DFT results

CuBiOTe (space group P4/nmm)
functional: TPSS
density of states within about 0.4 eV of the Fermi energy: 0.113 states/eV per atom

rhombohedral BiSbSTe$_{2}$ (space group R3m)
functional: PBE0@PBE
calculated smallest valence-to-conduction band gap at the same k-point: 0.517 eV

PbCl2 (space group Fm-3m), (110) surface, 12.2 Å film
functional: LDA (VWN)
calculated smallest valence-to-conduction band gap at the same k-point: 3.154 eV
lab value: bulk PbCl2 (orthorhombic, Pnma): band gap 4.88 eV (298 K)

trigonal VCrSe$_{2}$ (space group P-3m1)
functional: SevenNet-0 (machine-learned potential)
remark: not the ground state
volume per atom: 17.8 Å³ per atom

trigonal MgMnMo$_{2}$N$_{4}$ (space group P-3m1)
functional: GGA-PBEsol
density of states within about 0.2 eV of the Fermi energy: 0.304 states/eV per atom
electron spin polarization in an energy window around E$_{F}$: -4.98 %
maximum site-projected spin moment: 1.729 μB

AlNi, film with its surfaces parallel to the (110) planes, around 10 Å in thickness
functional: GGA-PBE
work function Φ: 4.76 eV

trigonal Ga$_{2}$Al$_{2}$N$_{3}$As (space group P3m1), neutral vacant As site, 32-atom cell, chemical potentials of the pure elements
functional: PET-OMat-S (machine-learned potential)
E$_{form}$: -1.29 eV

Ruddlesden-Popper Ba$_{2}$PbO$_{4}$ (space group I4/mmm)
functional: DFT-LDA
volume per atom: 17.3 Å³ per atom
lab value: volume 17.53 Å³/atom (diffraction)